Calculated properties

* Zn3MgO4 (space group P3m1, no. 156): PBE theoretical direct band gap 1.138 eV [expt.: Zn3MgO4 (alloy, P63mc): band gap = 3.83 eV (film, optical absorption)]
* Ru4Ge3Si (space group R3, no. 146), ε_biax = -1.5% in the (0001) plane, all other strains zero: PBE0@PBE (remark: doubtful: the step to a band edge, which was taken from another method's bands, may not hold here) theoretical direct band gap 0.853 eV